Benchmark for K2W2O7 (P21/c)

Volume
- calculated, r²SCAN: 14.57 Å³/atom
- calculated, r2SCANh: 14.49 Å³/atom
- calculated, LDA: 13.73 Å³/atom
- calculated, GGA-PBEsol: 14.57 Å³/atom
- calculated, HSE: 14.84 Å³/atom
- measured: 14.36 Å³/atom (diffraction)